Calculated properties

| compound | symmetry | system | theory | result | lab value |
|---|---|---|---|---|---|
| 3R-gallium selenide | - | substitutional molybdenum impurity at the selenium site (site 2 of 2), 1-in-14 replacement | r2SCAN+rVV10 | unit-cell parameter a 3.778 Å; lattice constant c 22.73 Å; average of the 3 shortest interatomic distances from the doping site 2.602 Å; change in average atomic volume -4.562 % | - |
| orthorhombic intermetallic CoIn2 | Fddd, #70 | - | DFT (PBEsol) | unit-cell parameter a 5.154 Å; unit-cell parameter b 9.354 Å; lattice constant c 17.58 Å; theoretical density 9.046 g cm⁻³; mean nearest-neighbour distance 2.648 Å; shortest interatomic distance d_min 2.638 Å | a = 5.282, b = 9.402, c = 17.846 Å (diffraction, on the paper's own axes), density = 8.68 g/cm³ (CuMg2 type) |